Calculated properties

We ran DFT (LDA) on zinc-blende boron phosphide (space group F-43m, cubic) and found that its volume is 11.3 Å³/atom. As measured, it has a volume of 11.77 Å³/atom (diffraction).

We ran SevenNet-0 (machine-learned potential) on HfIrNi (space group Cmcm) and found that its volume is 15.7 Å³/atom.

When YRu3AlSn (space group P63/mmc) (+1.2% biaxial strain in the (0001) plane) is calculated with DFT-PBEsol, the volume is 18.1 Å³/atom.

When Ni8CuAu3 (space group P-6m2) is calculated with optPBE-vdW, the volume is 13.3 Å³/atom.

We ran rVV10 on triclinic C4H5BrClN3 (space group P-1, triclinic) and found that its volume is 11.8 Å³/atom. In the lab, C4H5BrClN3 (P-1) shows a volume of 11.97 Å³/atom (158 K, diffraction).

We ran DFT (r2SCAN) on trigonal BaCr2GaO8 (space group P-3, trigonal) (spins ferromagnetic) and found that its volume is 14.1 Å³/atom.

When cubic CaNbS3 (space group Pm-3m, cubic) is calculated with DFT-PBEsol, the volume is 21.7 Å³/atom.

We ran DFT-PBEsol on orthorhombic TiMoAs2 (space group Pmc21, orthorhombic) (-1% uniaxial strain along [001]) and found that its volume is 16.2 Å³/atom.

We ran rigid-ion Morse (force field) on tetragonal Ba2SrSn2O7 (space group I4/mmm, tetragonal) and found that its volume is 15.1 Å³/atom.

When cubic Zr3Ga (space group Pm-3m, cubic) is calculated with revTPSS, the volume is 20.0 Å³/atom.

When Ra4SrTe5 (space group R-3m) is calculated with DFT (r2SCAN), the volume is 45.8 Å³/atom.

When tetragonal Ir5Ni3 (space group I-4m2, tetragonal) (-1.6% biaxial strain in the (001) plane) is calculated with DFT (r2SCAN), the volume is 12.8 Å³/atom.

We ran DFT-PBEsol on monoclinic ordered Cd0.125Hg0.125Zn0.75Te (space group Cm, monoclinic) (-3% uniaxial strain along [010]) and found that its volume is 29.1 Å³/atom.

When orthorhombic SrPb2Hf3O9 (space group Cmmm, orthorhombic) is calculated with DFT (r2SCAN), the volume is 13.9 Å³/atom.

We ran hybrid DFT (HSE06) on LiCa2AgCl6 (space group R3) (+1% biaxial strain in the (0001) plane) and found that its volume is 25.3 Å³/atom.

We ran DFT-PBEsol on monoclinic Cd3Cu3TeS3Se2 (space group Cm, monoclinic) and found that its volume is 22.6 Å³/atom.

When monoclinic LuBi3Mo4N12 (space group C2, monoclinic) is calculated with hybrid DFT (HSE06), the volume is 15.6 Å³/atom.

We ran DFT (LDA) on IrMn (space group P4/mmm) and found that its volume is 12.3 Å³/atom. When IrMn (P4/mmm) is measured, the volume is 13.53 Å³/atom (diffraction).

When Ba2Bi2O5 (space group Ima2) (-1.5% biaxial strain in the (001) plane) is calculated with DFT (r2SCAN), the volume is 19.4 Å³/atom.

We ran DFT (r2SCAN) on cubic Cs2AuRhF6 (space group Fm-3m, cubic) and found that its volume is 17.6 Å³/atom.

When trigonal Ti3ReSe8 (space group P-3m1, trigonal) is calculated with rev-vdW-DF2, the volume is 21.1 Å³/atom.

When orthorhombic CaHgGe (space group Pnma, orthorhombic) is calculated with DFT-PBEsol, the volume is 22.6 Å³/atom.

We ran DFT (r2SCAN) on rhombohedral Fe8Al3 (space group R-3m, rhombohedral) (spins ferromagnetic) and found that its volume is 12.1 Å³/atom.

When tetragonal CrCo3 (space group I4/mmm, tetragonal) (-0.5% biaxial strain in the (001) plane) is calculated with MEAM (force field), the volume is 11.1 Å³/atom.